DFT results

When a (100) slab of sarcopside-type nickel phosphate is calculated with r²SCAN+U+rVV10, the specific surface energy is 0.8 J m⁻².
When TiFe (Pm-3m) is calculated with r2SCAN meta-GGA, the bulk modulus B_0 is 207 GPa.
We ran r²SCAN+rVV10 on a (110) slab of K2AuSb (Cmcm) and found that its specific surface energy is 0.4 J m⁻².
When CsNi2As2 (C2/m) is calculated with r²SCAN+rVV10, the theoretical band gap is 0.0 eV.
When the fluorine interstitial (F_i) in InAlN2 (Pmc21) is calculated with the study of a defect (r²SCAN, against HSE06's band edges), the defect formation enthalpy at mid-gap E_F under the growth conditions most favourable to the defect is 3.05 eV and the formation energy of the interstitial with the Fermi level at midgap, referenced to the pure element is -1.09 eV.
We ran r²SCAN+rVV10 on MgGa2SnN4 (Pc) and found that its net spin moment is 0.0 Bohr magnetons per atom.
We ran r2SCAN meta-GGA on Ca3Pd4Si4N3 (I4/mmm) and found that its formation enthalpy is -1.0 eV atom⁻¹.
We ran r2SCAN meta-GGA on the nitrogen interstitial (N_i) in Pt3Ge4 (R-3m) (remark: with the framework broken) and found that its single-atom nitrogen binding energy in the host is -1.64 eV.
When a (210) slab of Zn5SeS4 (I-4) is calculated with r2SCAN meta-GGA, the E_vac − E_VBM is 6.2 eV.
We ran r2SCAN meta-GGA on Fe2Al (P-3m1) and found that its volume per atom is 12 Å3/atom.
We ran HSE06 hybrid DFT on cesium tetrafluoroberyllate (Pnma) and found that its theoretical band gap is 9.2 eV.
We ran r2SCAN meta-GGA on Zr8N (P-3m1) (treated as non-magnetic) and found that its formation enthalpy is -0.5 eV atom⁻¹.
We ran r2SCAN meta-GGA on a (10-1) slab of NiTeO4 (P21/c) and found that its specific surface energy is 1.1 J m⁻².
When LiIrO3 (Cmcm) (no spin) is calculated with r2SCAN meta-GGA, the formation enthalpy is -1.2 eV atom⁻¹.
We ran r²SCAN+U on Rb2Fe2TiMo6O24 (P-1) and found that its bulk modulus B_0 is 29 GPa.
We ran r²SCAN+rVV10 on a (110) slab of Na2SnBi (Pbcm) and found that its specific surface energy is 0.4 J m⁻².
We ran r2SCAN meta-GGA on yttrium fluoroselenide (Cmcm) and found that its shear elastic modulus is 25 GPa and its modulus of elasticity in tension is 66 GPa.
When Sc3CO2 (Immm) is calculated with r2SCAN meta-GGA, the weighted surface energy of the Wulff shape is 1.37 J m⁻², the equilibrium morphology flatness is 1.075, the crystal elongation from the Wulff construction is 1.01, the degree of sphericity of the equilibrium crystal habit is 0.83 and the formation energy of a 5-nanometer particle is -2.416 eV atom⁻¹.
When CsTeSe3 (P21/c) is calculated with HSE06 hybrid DFT, the theoretical minimum direct band gap is 1.62 eV and the theoretical band gap including spin-orbit coupling is 1.27 eV.
We ran optB86b-vdW on Ta2PdS6 (C2/m) and found that its theoretical density is 6.30 g/cm³, its formation energy with respect to competing phases is -23 meV atom⁻¹ and its Fermi-level density of states is 0.14 per eV per atom.
When Sc2Mg2Hf (R-3m) is calculated with r2SCAN meta-GGA (remark: the magnetic order is undecided), the net spin moment is 0.2 Bohr magnetons per atom.
We ran HSE06 with spin-orbit coupling where it matters, at 300 K on Mg2GaPN4 (I-4) and found that its HSE06 electron DOS mass is 0.68 mₑ.
We ran HSE06 hybrid DFT on Cd5ZnO6 (C2/m) and found that its theoretical minimum direct band gap is 1.07 eV and its theoretical band gap including spin-orbit coupling is 1.02 eV. Measurements on Cd5ZnO6 (alloy, Fm-3m) find an optical gap of 2.88 eV (film, optical absorption).
We ran r²SCAN, at 300 K with vibrations on scheelite-type strontium molybdate (I41/a) and found that its equilibrium volume at 300 K (r2SCAN + phonons) is 14.83 Å3/atom. In experiments on SrMoO4 (I41/a), the volume is 14.71 Å³/atom (diffraction).